- MoN (R-3m): r2SCAN V/N 10.0 Å³/atom; vs observed: MoN (P63mc): volume 10.01 Å³/atom (diffraction)
- Li2Mn3CuP3 (P4/nmm): r2SCAN D<sub>calc</sub> 3.94 g/cc, energy above the convex hull of competing phases 5 meV per atom, atomization energy per atom 3.62 eV atom⁻¹
- Fe<sub>2</sub>Rh<sub>3</sub> (I4/mmm): r2SCAN D<sub>calc</sub> 10.23 g/cc, energy above the convex hull of competing phases 12 meV per atom, atomization energy per atom 5.31 eV atom⁻¹, DOS(E<sub>F</sub>) 0.27 per eV per atom
- Zr<sub>2</sub>BeCdAl<sub>2</sub> (Cmcm): PBE D<sub>calc</sub> 5.67 g/cc, energy above the convex hull of competing phases 84 meV per atom, atomization energy per atom 4.24 eV atom⁻¹, DOS(E<sub>F</sub>) 0.76 per eV per atom
- SiAs<sub>2</sub> (P-4): r2SCAN+rVV10 D<sub>calc</sub> 4.52 g/cc, energy above the convex hull of competing phases 130 meV per atom, atomization energy per atom 3.62 eV atom⁻¹, DOS(E<sub>F</sub>) 0.23 per eV per atom; vs observed: SiAs2 (Pbam): density 4.3 g/cm³
- RbAlF<sub>4</sub> (I4/mcm): r2SCAN+rVV10 K<sub>0</sub> 59 GPa
- VI<sub>3</sub> (Cmcm): r2SCAN+rVV10 net magnetic moment μ 0.00 μB/atom; vs observed: VI3 (R-3): saturation moment per atom 0.3 μB (magnetization)
- Heusler Co2HfSn (Fm-3m), double counting: fixed, kelvin: 600: PBEsol+DMFT at 600 K with a fixed double counting, paramagnetic E<sub>g</sub> (DMFT, paramagnetic) 0.0 eV, correlation-induced mass enhancement calculated with DMFT 2.1, coefficient of the T-linear electronic heat capacity per formula unit in DMFT 24.7 mJ/(mol K²), maximum persistent local magnetic moment along one axis in the paramagnetic state (DMFT) 0.6 Bohr magnetons, maximum DMFT instantaneous local moment √⟨m_z²⟩ 1.44 Bohr magnetons
- LiSc<sub>2</sub>Al<sub>3</sub> (P-3m1): PBE formation energy -0.33 eV atom⁻¹
- SrPbP2Se6 (P-1): r2SCAN+rVV10 net magnetic moment μ 0.00 μB/atom
- P<sub>4</sub>S<sub>10</sub> (P-1): r2SCAN+D4 V/N 25.4 Å³/atom
- FeF<sub>3</sub> (Im-3): PBE+U D<sub>calc</sub> 3.25 g/cc; vs observed: FeF3 (R-3c): density 3.52 g/cm³ (293 K)
- SrHgS<sub>2</sub> (R-3m): HSE06 calculated bandgap 1.90 eV
- NaGaCl<sub>4</sub> (P2<sub>1</sub>2<sub>1</sub>2<sub>1</sub>): r2SCAN+rVV10 net magnetic moment μ 0.00 μB/atom
- NaYSiSe<sub>4</sub> (P2<sub>1</sub>): r2SCAN+rVV10 D<sub>calc</sub> 4.30 g/cc, energy above the convex hull of competing phases 15 meV per atom, atomization energy per atom 4.36 eV atom⁻¹
- SrHfV<sub>2</sub>O<sub>8</sub> (C2/m): r2SCAN formation energy -3.08 eV atom⁻¹
- ZnThWO<sub>6</sub> (Cm): r2SCAN V/N 13.7 Å³/atom
- high-pressure hexagonal Li<sub>2</sub>CO<sub>3</sub>: PBE0 formation energy -1.91 eV atom⁻¹; vs observed: Li2CO3 (C2/c): formation enthalpy -1215.9 kJ/mol, or -2.1003 eV/atom (298 K)
- LaUO4 (I41/a): PBE D<sub>calc</sub> 8.73 g/cc, energy above the convex hull of competing phases 53 meV per atom, atomization energy per atom 7.20 eV atom⁻¹, DOS(E<sub>F</sub>) 1.10 per eV per atom
- Mn<sub>2</sub>F<sub>7</sub> (P-1): r2SCAN+rVV10 D<sub>calc</sub> 3.84 g/cc, energy above the convex hull of competing phases -8 meV per atom, atomization energy per atom 4.18 eV atom⁻¹
- BiCuSCl<sub>2</sub> (Cmc2<sub>1</sub>): r2SCAN formation energy -0.73 eV atom⁻¹
- BaP3 (C2/m): r2SCAN K<sub>0</sub> 46 GPa
- La2AlGe2 (Cmcm): r2SCAN D<sub>calc</sub> 5.93 g/cc, energy above the convex hull of competing phases 54 meV per atom, atomization energy per atom 4.65 eV atom⁻¹, DOS(E<sub>F</sub>) 0.43 per eV per atom
- Ta5SnSi2 (Fmmm): r2SCAN formation energy -0.42 eV atom⁻¹
- SrZr<sub>2</sub>SnS<sub>6</sub> (P2<sub>1</sub>/m), start: r²SCAN: G0W0@r2SCAN minimum direct band gap E<sub>g</sub> (G0W0 on r2SCAN) 1.92 eV, energy difference between the lowest direct and fundamental quasiparticle gaps (G₀W₀, r²SCAN starting point) 0.00 eV
- manganese tungstate (F-43m, cubic): PBE calculated min. direct gap 2.54 eV
- Ba2HfS4 (I4/mmm): r2SCAN+rVV10, harmonic minimum optical phonon frequency at q = 0 (r2SCAN, imaginary given as negative) 61 cm⁻¹, highest zone-centre mode frequency from r²SCAN, neglecting LO–TO splitting 370 cm⁻¹, softest cell-doubling zone-boundary phonon in r2SCAN (imaginary frequencies given as negative) 14 cm⁻¹, frequency of the most unstable phonon mode from r2SCAN (negative, or 0 if all modes are stable) 0 cm⁻¹, upper limit of the r2SCAN phonon spectrum 474 cm⁻¹, ⟨ω<sub>ph</sub>⟩ (r2SCAN) 157 cm⁻¹
- Na<sub>2</sub>Mn<sub>2</sub>OSe<sub>2</sub> (I4/mmm): r2SCAN formation energy -1.39 eV atom⁻¹
- AlGeSe (R-3m): r2SCAN r2SCAN electronic dielectric constant 7.57
- MnCoIrSi (F-43m), double counting: fixed, kelvin: 1200: PBEsol+DMFT at 1200 K with a fixed double counting minimum of the magnetic-ion character at the VBM and at the CBM (DMFT, 0 if gapless or if the gap is set by a wide band) 0.0 %
- Lu<sub>2</sub>Hf<sub>4</sub>O<sub>11</sub> (Cm): G0W0@r2SCAN calculated smallest vertical QP gap minus fundamental QP gap (G₀W₀ without e–h interaction) 0.22 eV
- Li<sub>2</sub>AgO<sub>2</sub> (C2/m): r2SCAN D<sub>calc</sub> 4.91 g/cc, energy above the convex hull of competing phases 91 meV per atom